Within HSE, MnBrF in Pmmn, No. 59 is found to have a calculated smallest valence-to-conduction band separation at the same k-point of 4.48 eV. In the lab, Ti3Sr4O10 (I4/mmm) shows a band gap of 3.39 eV (film, 49.3 nm, in the basal plane, ellipsometry and reflectivity). Within HSE, n = 3 Ruddlesden–Popper Ti$_3$Sr$_4$O$_{10}$ is found to have a calculated smallest valence-to-conduction band separation at the same k-point of 3.71 eV and a calculated band gap in the presence of spin-orbit coupling of 3.36 eV. Within HSEsol, Cu$_2$GeTeSe$_2$ in Cmc2$_1$, No. 36 is found to have a calculated smallest valence-to-conduction band separation at the same k-point of 1.01 eV, a density of 5.93 g/cm^3 and an energy above the lowest-energy combination of other phases of 10 meV/atom. Hg$_3$SeS$_2$ in C2, No. 5 was studied in HSE, where its calculated smallest valence-to-conduction band separation at the same k-point equals 2.39 eV, its density equals 7.35 g/cm^3 and its energy above the lowest-energy combination of other phases equals 14 meV/atom. Within HSE, In$_2$MgN$_2$ in R-3m, No. 166 is found to have a calculated smallest valence-to-conduction band separation at the same k-point of 1.12 eV. Within HSE, CdAg$_2$SiSe$_2$S$_2$ in C2, No. 5 is found to have a calculated smallest valence-to-conduction band separation at the same k-point of 1.87 eV. In the lab, MgSnO3 (phase not stated) shows an optical gap of 3.38 eV (film, direct allowed, spray-deposited from 1:1 Mg:Sn solution, annealed at 500 C, Tauc plot). Within HSE, ilmenite-type magnesium metastannate in R-3, No. 148 is found to have a calculated smallest valence-to-conduction band separation at the same k-point of 4.73 eV and a calculated band gap in the presence of spin-orbit coupling of 4.51 eV. Within HSE, Ru$_4$Mn$_2$BaO$_{11}$ in C2/c, No. 15 is found to have a calculated smallest valence-to-conduction band separation at the same k-point of 0.23 eV.